DFT results

Li6AsSb [P-6m2, #187] | DFT (PBEsol) | lattice constant a: 4.497 Å | cell length c: 8.003 Å
Al5As3Se3 [Pm], neutral H interstitial, 33-atom cell | r2SCAN meta-GGA | displacement d_max of the most displaced host atom: 0.172 Å
NiBiTe [P3m1, #156], (11-20) slab, 8.0 Å film | DFT (PBEsol) | computed E_gap: 0.0 eV
Ba2GeTe5 [Cm, #8], V_Ge⁰, 32-atom cell | DFT (PBEsol) | electronic DOS in a window of about ±0.4 eV centered on the Fermi energy: 0.245 states/eV per atom
W3MoN4 [Pmn2_1, #31], V_N⁰ (next to 1 Mo and 5 W), 32-atom cell, from the pure elements | DFT (PBEsol) | E_form: 0.1 eV
RhBi4 [C2/m] | HSE06 hybrid DFT | electronic DOS in a window of about ±0.4 eV centered on the Fermi energy: 0.467 states/eV per atom
RbAgH2Br4 [I222, #23] | r2SCAN meta-GGA | mean atomic volume: 28 Å3/atom
HoCuPb [P6_3mc, #186] | DFT (PBEsol) | magnetic moment: 1.2 μB/atom
2Ha-tantalum diselenide, Ru_Ta, 1 in 8 | optB88-vdW | electronic DOS in a window of about ±0.4 eV centered on the Fermi energy: 0.475 states/eV per atom | spin polarization near E_F: -0.34 % | cell spin magnetic moment: 0.377 Bohr magnetons | largest local magnetic moment (spin contribution): 0.076 Bohr magnetons
β-TaNO [P2_1/c, #14], La_Ta, 1 in 8 | r2SCAN meta-GGA | substitution energy: 2.6 eV
SnSi7Ge8 [C2, #5], P_Ge (site 2 of 4), 1 in 24 | r2SCAN meta-GGA | computed width of the largest electronic gap close to E_F: 0.529 eV | computed ε(lowest unoccupied) − ε(highest occupied): 0.000 eV
GeBi4Te7 [P-3m1, #164], Mo_Ge, 1 in 4 | r2SCAN meta-GGA (remark: doubtful: the moment doesn't fit the electron count, so bands are partly filled on this k-mesh) | cell spin magnetic moment: 3.772 Bohr magnetons | largest local magnetic moment (spin contribution): 2.669 Bohr magnetons
Y3Ge4 [Cmcm] | DFT (PBEsol) | mean atomic volume: 21 Å3/atom
TiRu4SiGe2 [Pmmm, #47] | MACE-MPA-0 (machine-learned potential) | mean atomic volume: 14 Å3/atom
thortveitite (scandium disilicate), Nb_Sc, 1 in 6 | MS0 (remark: doubtful: it includes the strain energy of another functional's geometry) | substitution energy: 4.8 eV
Ag2MnAlS4 [I-4, #82], V_Ag⁰ (site 1 of 2), 32-atom cell, from the pure elements | DFT-LDA (remark: doubtful: it includes the strain energy of another functional's geometry) | E_form: 1.2 eV
V6AlSn [Pm-3] | HSE06 hybrid DFT | computed E_gap: 0.0 eV
In5GaF8 [I-4, #82], Ga_In⁰ (8-fold site), 28-atom cell | r2SCAN meta-GGA | average outward movement of the atoms coordinating the defect site: -0.066 Å | displacement d_max of the most displaced host atom: 0.154 Å
CrMnAl [I4mm, #107], (100) slab, 7.1 Å film | MACE-MPA-0 (machine-learned potential) | specific surface energy: 2.6 J/m²
TiMo4 [R-3m, #166], (0001) slab, 4.5 Å film | PET-OMAD-S (machine-learned potential) | specific surface energy: 3.1 J/m²
Mo2Al [P-3m1, #164], V_Mo⁰, 27-atom cell, Al-rich | HSE06 hybrid DFT (remark: doubtful: it includes the strain energy of another functional's geometry) | E_form: 2.3 eV
Ba2MgSn6 [P-3m1, #164] | MACE-MPA-0 (machine-learned potential) | minimum optical phonon frequency ω_min at the Γ point (imaginary modes negative): 53.12 cm-1
InAl4PSb4 [I-4, #82], (100) slab, 19.2 Å film | DFT (PBEsol) | valence band maximum below the vacuum level: 5.0 eV
Y4Zn3Ga [R-3m, #166] | OFR2 | electronic DOS in a window of about ±0.4 eV centered on the Fermi energy: 0.764 states/eV per atom
Hf2SeTe3 [P-3m1, #164] | HSE06+D3(BJ) | computed ε(lowest unoccupied) − ε(highest occupied): 0.065 eV
Ca2SnO4 (calcium orthostannate) [Pbam, #55] | r2SCAN+rVV10 | mean atomic volume: 13 Å3/atom; vs experiment: volume 13.02 Å³/atom (diffraction)
Rh4Cu [R-3m, #166], (10-11) slab, 4.6 Å film | DFT (PBEsol) | specific surface energy: 2.6 J/m²
Hf2TaS4Te2 [P3m1, #156] | rVV10 | lattice constant a: 3.675 Å | cell length c: 18.74 Å
Sc5Ag4In [P4/mmm, #123], (110) slab, 7.2 Å film | r2SCAN+SOC | electronic DOS in a window of about ±0.2 eV centered on the Fermi energy: 1.001 states/eV per atom
NbSn4S8Se2 [P-3m1, #164], Bi_Sn (next to 3 S and 3 Se), 1 in 16 | r2SCAN+rVV10 | substitution energy: 1.4 eV
AgBSe2 [I-42d] | HSE06 hybrid DFT | computed E_gap: 2.7 eV
Ag2GeTe3 [Cc, #9], Nb_Ge, 1 in 6 | DFT (PBEsol) | substitution energy: 0.3 eV